K7Ba5Cu7O12 (Cm) by HSE06 hybrid DFT => cell volume per atom 20 Å^3/atom
Pt4ZnSi3 (Pm) by r2SCAN meta-GGA => ρ_calc 12.80 g/cm³, energy relative to competing phases -28 meV/atom, cohesive energy 5.48 eV atom⁻¹, density of states at the Fermi level 0.21 per eV per atom
Hg2GeTe4 (I-4), temperature: 300 by Boltzmann equation in PET-MAD, on a structure that the potential relaxed and DFT didn't => MLIP-BTE ⟨κ_lat⟩ at room temperature 1.04 W/m·K, lattice contribution to the thermal conductivity at room temperature, maximum over all directions (Boltzmann transport, machine-learnt potential) 1.16 W/m·K, Boltzmann-transport lattice thermal conductivity κ_l along the poorest-conducting direction at room temperature from a machine-learned force field 0.81 W/m·K, lattice thermal conductivity anisotropy ratio κ_max/κ_min at room temperature (BTE, machine-learned potential) 1.44, direction-averaged LTC in the isotopically pure limit at room temperature (MLP-based phonon BTE) 1.05 W/m·K, MLIP-BTE average phonon linewidth normalized by frequency at room temperature 2.90 % [measured: thermal conductivity = 1 W/(m K) (polycrystal, 323 K, less the electrons' part)]
Ba3Be4Si4B4O21 (Pmn21) by HSE06 hybrid DFT => calculated energy gap 7.7 eV
Ag2CuTaTe4 (P-42m), temperature: 600, bands: hse06, carriers: holes, doping: 19 by derived from AMSET without the carriers' screening of phonons (r²SCAN's bands fitted to HSE06's, with spin-orbit coupling), and from the phonons' Boltzmann equation (r²SCAN) => p-type zT_max at 600 K with κ_lat extrapolated from 300 K 0.78
Na4Ag2PbBr4Cl4 (I4/mmm) by r²SCAN+rVV10 => ρ_calc 4.29 g/cm³, cohesive energy 3.09 eV atom⁻¹
CsKSb (10-14) (R-3m) by r²SCAN+rVV10 => surface formation energy 0.3 J m⁻²
Pb2MnO4 (P42/mbc) by r²SCAN+U => ρ_calc 8.17 g/cm³
Hf6Se2S (P-3m1) by r2SCAN meta-GGA => E_f -1.0 eV atom⁻¹
benitoite-type barium zirconium silicate by r2SCAN meta-GGA => incompressibility 109 GPa
ThCuSi (P63/mmc) by r2SCAN meta-GGA => shear elastic modulus 66 GPa, modulus of elasticity 168 GPa
LiPaO3 (Cmcm) by r2SCAN meta-GGA => E_f -3.4 eV atom⁻¹
GaTiVO6 (P42nm) by a learned potential, harmonic, on a structure that the potential relaxed and DFT didn't => wavenumber of the lowest-lying q = 0 optical phonon computed with an ML potential (negative for an unstable mode) -191 cm-1, MLIP highest zone-center phonon frequency without the non-analytical correction 848 cm-1, lowest cell-doubling zone-boundary phonon frequency (MLIP, imaginary modes shown as negative) -211 cm-1, wavenumber of the largest imaginary mode from a machine-learned force field (written as negative, 0 if absent) -211 cm-1, MLIP maximum phonon frequency 852 cm-1
Y2O2Se (yttrium oxyselenide) (P63/mmc) by r²SCAN+rVV10 => ρ_calc 5.58 g/cm³, energy relative to competing phases -93 meV/atom, cohesive energy 6.88 eV atom⁻¹
Y2ZrS5 (Pnma) by r²SCAN+rVV10 => shear elastic modulus 50 GPa, modulus of elasticity 127 GPa
AgZn3AuO5 (Cm) by HSE06 hybrid DFT => cell volume per atom 13 Å^3/atom
Zr10Rh9CuSn2Bi8 (P-4) by r2SCAN meta-GGA => cell volume per atom 22 Å^3/atom
Ni6Si2B (P-62m) by r²SCAN, harmonic => lowest Γ-point optical phonon frequency (r2SCAN, negative if imaginary) 161 cm-1, highest Γ-point phonon frequency without LO-TO splitting (r2SCAN) 582 cm-1, r2SCAN frequency of the softest cell-doubling mode (imaginary shown as negative) -14 cm-1, frequency of the most unstable phonon mode from r2SCAN (negative, or 0 if all modes are stable) -14 cm-1, r²SCAN maximum phonon frequency ω_max 651 cm-1
NaBe2Bi2 (I4/mmm) by r2SCAN meta-GGA => net magnetization 0.0 Bohr magnetons per atom
HgCdIn2 (P4/mmm), (001) surface by r2SCAN meta-GGA => surface formation energy 0.4 J m⁻²
PON (R32) by r2SCAN meta-GGA => incompressibility 100 GPa [measured: PON (cristobalite-type, I-42d): bulk modulus = 83 GPa (298 K, nonhydrostatic compression, Birch-Murnaghan fit spanning a subtle transition at 12-20 GPa, synchrotron X-ray diffraction)]
BaLaY3Si3O13 (P-3) by HSE06 hybrid DFT => largest principal value of the lattice thermal conductivity tensor at room temperature (HSE06) 1.64 W/m·K
Cu2CdSiTe4 (I-4) by r2SCAN meta-GGA => cell volume per atom 28 Å^3/atom
InGaTe5 (I-4) by r²SCAN+rVV10 => E_f -0.3 eV atom⁻¹
Cd4Se3S (P-43m) by HSE06 hybrid DFT => calculated energy gap 1.6 eV
C1b MnAuSn (100) by r2SCAN meta-GGA => work function 4.4 eV
VSbO4 (I41/amd) by r²SCAN+rVV10 => ρ_calc 4.89 g/cm³, energy relative to competing phases 115 meV/atom, cohesive energy 5.18 eV atom⁻¹ [measured: VSbO4 (P42/mnm): density = 5980 kg/m³]
inverse Heusler Fe2CoGa by r2SCAN meta-GGA => maximum local magnetic moment 2.79 μB, saturation magnetic polarisation J_s 1.60 T, magnitude of the spin polarization at the Fermi level 51 %, energy change from FM to the most stable non-FM ordering 103 meV per magnetic atom [measured: Fe2CoGa (L2_1, Fm-3m): saturation moment per atom = 1.27 μB]
AcNbO4 (I41/a) by r2SCAN meta-GGA => cell volume per atom 15 Å^3/atom
LiSr6Ga6TaO18 (R-3), start: r²SCAN by GW (G₀W₀@r²SCAN) => calculated energy gap 6.1 eV
RuTeSe (001) (Pmn21) by r2SCAN meta-GGA (remark: may be polar) => surface formation energy 1.1 J m⁻²
Hf2ZnN (10-10) (P63/mmc) by r2SCAN meta-GGA => surface formation energy 1.7 J m⁻²